Simulation summary

With GGA-PBEsol, we obtain for the Au$_{Co}$ defect in CoAl$_{2}$O$_{4}$ (space group Fd$\bar{3}$m) (1 out of 4) an a-axis lattice constant of 8.198 Å, an average distance from the impurity site to the 4 nearest atoms of 2.137 Å and a relative change in volume per atom of 3.251 %.
With GGA-PBEsol, we obtain for PtPdSi$_{2}$ (space group Pmc2$_{1}$) an a-axis lattice constant of 3.534 Å, a b of 6.003 Å, a unit-cell parameter c of 5.549 Å, a crystal density of 10.09 g/cm³, an average nearest-neighbour interatomic distance of 2.425 Å and a shortest interatomic distance of 2.410 Å.
With GGA-PBEsol, we obtain for In2SbBi (space group P21/m) an a-axis lattice constant of 4.863 Å, a b of 4.819 Å, a unit-cell parameter c of 9.644 Å, a crystal density of 8.235 g/cm³, an average nearest-neighbour interatomic distance of 3.026 Å and an angle between the a and c axes of the conventional cell of 90.00 deg.
Calculations on the Fe$_{Pd}$ defect in PdCd$_{3}$ (space group Pm$\bar{3}$m) (1 out of 8) with GGA-PBEsol yield an a-axis lattice constant of 4.156 Å, an average distance from the impurity site to the 12 nearest atoms of 2.926 Å and a relative change in volume per atom of -0.256 %.
With GGA-PBE, we obtain for NaMnAs (space group P4/nmm) an a-axis lattice constant of 4.109 Å and a unit-cell parameter c of 7.101 Å. Experiment gives NaMnAs (P4/nmm) a = 4.213, c = 7.096 Å (high-resolution X-ray diffraction).
Calculations on CuGaS$_{2}$ (space group P3m1) with GGA-PBE yield an a-axis lattice constant of 3.796 Å, a unit-cell parameter c of 6.224 Å, a crystal density of 4.221 g/cm³, an average nearest-neighbour interatomic distance of 2.268 Å and a shortest interatomic distance of 2.226 Å. Measurements on CuGaS2 (chalcopyrite, I-42d) find a density of 4.38 g/cm³ (298 K).
With GGA-PBE, we obtain for Zr$_{3}$N$_{2}$ (space group R$\bar{3}$c) an a-axis lattice constant of 5.653 Å, a unit-cell parameter c of 15.73 Å, a crystal density of 6.904 g/cm³, an average nearest-neighbour interatomic distance of 2.268 Å and a shortest interatomic distance of 2.268 Å.
Calculations on NaMoO$_{2}$ (space group R$\bar{3}$m) with r²SCAN yield an a-axis lattice constant of 2.836 Å, a unit-cell parameter c of 17.69 Å, a crystal density of 6.100 g/cm³, an average nearest-neighbour interatomic distance of 2.167 Å and a shortest interatomic distance of 2.130 Å. Measurements on NaMoO2 (R-3m) find a = 2.92, c = 17.12 Å (α-NaFeO2 type).
Calculations on ScGaAl2O6 (space group R3) with GGA-PBEsol yield an a-axis lattice constant of 4.958 Å and a unit-cell parameter c of 13.51 Å.
With r²SCAN, we obtain for ordered Si$_{0.5}$Ge$_{0.5}$ (space group Ama2) an a-axis lattice constant of 3.925 Å, a b of 11.09 Å, a unit-cell parameter c of 7.846 Å, a crystal density of 3.918 g/cm³, an average nearest-neighbour interatomic distance of 2.379 Å and a closest contact distance among atoms other than hydrogen of 2.365 Å.
Calculations on ZnAl$_{2}$S$_{4}$ (space group R3m) with PBE+D3(BJ) yield an a-axis lattice constant of 3.644 Å, a unit-cell parameter c of 69.70 Å, a crystal density of 3.077 g/cm³, an average nearest-neighbour interatomic distance of 2.291 Å and an average spacing between neighboring layers of 11.62 Å. When ZnAl2S4 (wurtzite, P63mc) is measured, the density is 2.65 g/cm³ (experimental density).
Calculations on the S$_{N}$ defect (site 2 of 4) in Si$_{2}$GeN$_{4}$ (space group P2$_{1}$/m) (1 out of 16) with GGA-PBEsol yield an a-axis lattice constant of 7.951 Å, a b of 3.020 Å, a unit-cell parameter c of 7.815 Å, an average distance from the impurity site to the 3 nearest atoms of 2.215 Å and a relative change in volume per atom of 4.960 %.
Calculations on the Sb$_{Se}$ defect in a sheet of ordered InSe$_{0.5}$S$_{0.5}$ (1 out of 9) with r²SCAN yield an a-axis lattice constant of 3.955 Å, a z$_{max}$ − z$_{min}$ of the atomic positions of 5.751 Å, an average distance from the impurity site to the 3 nearest atoms of 2.843 Å and an areal strain based on area per atom of -0.223 %.
With GGA-PBEsol, we obtain for Li$_{4}$SiGeO$_{6}$ (space group Cm) an a-axis lattice constant of 5.425 Å, a b of 9.505 Å, a unit-cell parameter c of 4.759 Å, a crystal density of 3.038 g/cm³, an average nearest-neighbour interatomic distance of 1.757 Å and an angle between the a and c axes of the conventional cell of 90.18 deg.
With GGA-PBE, we obtain for zinc-blende GaAs (space group F-43m) an a-axis lattice constant of 5.768 Å, a crystal density of 5.008 g/cm³, an average nearest-neighbour interatomic distance of 2.497 Å and a shortest interatomic distance of 2.497 Å. Measurements on it find a = 5.653 Å (single crystal, n-type, net donors 1e16 cm-3) and a density of 5.32 g/cm³ (zincblende, 300 K).
Calculations on Zn substituting for Al in TiNbRu4Al2 (space group R-3m) (25% Zn) with LDA yield an a-axis lattice constant of 4.270 Å, a unit-cell parameter c of 20.89 Å, an average distance from the impurity site to the 8 nearest atoms of 2.622 Å and a relative change in volume per atom of -0.162 %.
With GGA-PBE, we obtain for the Cl$_{O}$ defect (site 2 of 2) in BaSr$_{2}$Ti$_{3}$O$_{9}$ (space group P$\bar{3}$m1) (1 out of 18) an a-axis lattice constant of 5.729 Å, a unit-cell parameter c of 6.972 Å, an average distance from the impurity site to the 2 nearest atoms of 2.442 Å and a relative change in volume per atom of 4.392 %.
With r²SCAN, we obtain for α-quartz SiO$_{2}$ an a-axis lattice constant of 4.926 Å and a unit-cell parameter c of 5.423 Å. When SiO2 (P3121) is measured, a = 4.91, c = 5.4 Å (α-quartz).
With GGA-PBE, we obtain for chalcopyrite ZnGeAs$_{2}$ an a-axis lattice constant of 5.751 Å, a unit-cell parameter c of 11.36 Å, a crystal density of 5.088 g/cm³, an average nearest-neighbour interatomic distance of 2.480 Å and a shortest interatomic distance of 2.480 Å. Experiment gives it a = 5.67, c = 11.14 Å (chalcopyrite) and a density of 5.325 g/cm³ (chalcopyrite, 298 K, X-ray).
Calculations on a 2D sheet of SnGeHf$_{2}$O$_{6}$ with r²SCAN yield an a-axis lattice constant of 5.324 Å and a z$_{max}$ − z$_{min}$ of the atomic positions of 4.248 Å.
With PBE+D3(BJ), we obtain for Bi substituting for Te (site 1 of 2) in In3GaTe2Se2 (space group P3m1) (1 in 8) an a-axis lattice constant of 4.092 Å, a unit-cell parameter c of 17.21 Å, an average distance from the impurity site to the 3 nearest atoms of 2.930 Å and a relative change in volume per atom of -0.381 %.
With r²SCAN, we obtain for the Si$_{Sb}$ defect (next to 1 Al and 3 In) in In$_{2}$Al$_{3}$Sb$_{2}$As$_{3}$ (space group Cm) (1 out of 6) an a-axis lattice constant of 7.320 Å, a b of 4.230 Å, a unit-cell parameter c of 17.63 Å, an average distance from the impurity site to the 4 nearest atoms of 2.522 Å and a relative change in volume per atom of -1.930 %.
With GGA-PBE, we obtain for ordered Zr$_{0.5}$Ti$_{0.5}$N (space group P4/mmm) an a-axis lattice constant of 3.151 Å, a unit-cell parameter c of 4.438 Å, a crystal density of 6.296 g/cm³, an average nearest-neighbour interatomic distance of 2.219 Å and a shortest interatomic distance of 2.219 Å.
Calculations on the Zn$_{Si}$ defect in A15 Cr$_{3}$Si (12.5% Zn-doped) with r²SCAN yield an a-axis lattice constant of 4.478 Å, an average distance from the impurity site to the 12 nearest atoms of 2.524 Å and a relative change in volume per atom of 0.406 %.
Calculations on GeSi3 (space group P3m1) (under -1.5% of biaxial strain in the (0001) plane) with GGA-PBE yield an a-axis lattice constant of 3.844 Å and a unit-cell parameter c of 6.478 Å.
With PBE+D3(BJ), we obtain for the Sc$_{Mo}$ defect in 2H-MoS$_{2}$ (1 out of 8) an a-axis lattice constant of 3.199 Å, a unit-cell parameter c of 11.93 Å, an average distance from the impurity site to the 6 nearest atoms of 2.479 Å and a relative change in volume per atom of 2.090 %.
With PBE+D3(BJ), we obtain for Bi$_{2}$Sb$_{2}$S$_{3}$Te$_{3}$ (space group Cm) an a-axis lattice constant of 7.167 Å, a b of 4.136 Å, a unit-cell parameter c of 19.24 Å, a crystal density of 6.694 g/cm³, an average nearest-neighbour interatomic distance of 2.860 Å and an average bond length from Te to its 3 closest atoms of 3.085 Å.
With GGA-PBE, we obtain for the O$_{C}$ defect (next to 2 Hf and 4 Zr) in HfZr$_{4}$C$_{2}$N$_{3}$ (space group Cm) (1 out of 6) an a-axis lattice constant of 10.85 Å, a b of 3.275 Å, a unit-cell parameter c of 8.020 Å, an average distance from the impurity site to the 6 nearest atoms of 2.386 Å and a relative change in volume per atom of -0.302 %.
With LDA, we obtain for the Sn$_{Tl}$ defect in Li$_{5}$TlIn (space group R3m) (1 out of 4) an a-axis lattice constant of 4.556 Å, a unit-cell parameter c of 19.76 Å, an average distance from the impurity site to the 14 nearest atoms of 2.970 Å and a relative change in volume per atom of -0.237 %.
With GGA-PBE, we obtain for AgNiAl (space group I4mm) an a-axis lattice constant of 3.005 Å, a unit-cell parameter c of 9.425 Å, a crystal density of 7.553 g/cm³, an average nearest-neighbour interatomic distance of 2.538 Å and a shortest interatomic distance of 2.424 Å.
Calculations on the Ag$_{Pt}$ defect in L12 PtNi$_{3}$ (space group Pm$\bar{3}$m) (12.5% Ag-doped) with GGA-PBE yield an a-axis lattice constant of 3.659 Å, an average distance from the impurity site to the 12 nearest atoms of 2.613 Å and a relative change in volume per atom of 0.323 %.
With GGA-PBE, we obtain for Co$_{2}$AlO$_{4}$ spinel an a-axis lattice constant of 8.251 Å, a crystal density of 4.939 g/cm³, an average nearest-neighbour interatomic distance of 1.872 Å and an average bond length from Al to its 4 closest atoms of 1.798 Å.